First-principles data

formula & space group & case & observed & method & remark & result \\
\hline
LiRuCd2 & Fm-3m & on the lattice of LiRuIn2 & - & PET-OMat-S (machine-learned potential) & without LO-TO splitting & ω$_{max}$(Γ) 303 cm-1 \\
TiMoSi$_{4}$ & P2$_{1}$/m, no. 11 & - & - & PBEsol & - & enthalpy of formation -0.4 eV per atom \\
MgAgZnSi & F$\bar{4}$3m, no. 216 & - & - & SevenNet-l3i5 (machine-learned potential) & - & V/N 17 Å3/atom \\
zinc-blende BP & F$\bar{4}$3m, no. 216 & - & band gap = 2.1 eV (indirect) & HSE06@PBE & - & calculated energy band gap 2.0 eV \\
WMoSe2Te2 & P-6m2 & +1.5% biaxial strain in the (0001) plane, other dimensions held & - & PBE+D3(BJ) & doubtful & directionally averaged hole effective mass (harmonic mean) 0.583 m_0 \\
Zn4SeTe3 & R3m & - & - & PBEsol & - & density ρ 5.655 g/cm^3; average nearest-neighbor distance 2.556 Å; unit cell dimension a 4.221 Å; unit-cell parameter c 41.29 Å; ⟨d$_{NN}$⟩ (Zn site, 4-fold coordination) 2.585 Å \\
Hf$_{2}$ZrRuN$_{4}$ & Pmmm, no. 47 & - & - & r²SCAN & - & density of states N(E) averaged over approximately E$_{F}$ ± 0.2 eV 0.336 states/eV per atom \\
GeSi$_{2}$ & P$\bar{3}$m1, no. 164 & +3.6% biaxial strain in the (0001) plane & - & GW (G0W0 from PBE) & - & calculated energy band gap 0.6 eV \\
CdIn & P-6m2 & - & - & PBEsol+D3 & - & N(E$_{F}$) 0.479 states/eV per atom; average v$_{F}$ 12.35 10⁵ m/s \\
antiperovskite Gd$_{3}$AlC & - & - & - & SevenNet-0 (machine-learned potential) & - & enthalpy of formation -0.4 eV per atom \\
SrCaTa2O6 & Imm2 & -2.4% biaxial strain in the (001) plane & - & r²SCAN & - & calculated energy band gap 0.0 eV \\
ordered MnS$_{0.5}$Se$_{0.5}$ & R$\bar{3}$m, no. 166 & +4.5% biaxial strain in the (0001) plane & - & PBEsol & without LO-TO splitting & ω$_{max}$(Γ) 232 cm-1 \\
KTaO3 & Pm-3m & -3% uniaxial strain along [111] & unstrained KTaO3 (Pm-3m): highest zone-centre phonon = 543 cm⁻¹ (powder, 300 K, infrared reflectivity) & r²SCAN & without LO-TO splitting & ω$_{max}$(Γ) 559 cm-1 \\
VWGe$_{2}$Si$_{2}$ & P4/mmm, no. 123 & +2% biaxial strain in the (001) plane, other dimensions held & - & PBEsol & - & calculated energy band gap 0.0 eV \\
Cu$_{2}$AlGaO$_{4}$ & P$\bar{3}$m1, no. 164 & - & - & SevenNet-0 (machine-learned potential) & - & lowest Γ-point phonon frequency excluding acoustic modes (imaginary reported as negative) 51.20 cm-1 \\
Ba$_{2}$SrTi$_{3}$O$_{9}$ & P4/mmm, no. 123 & - & - & LDA & - & calculated min. direct gap 1.942 eV \\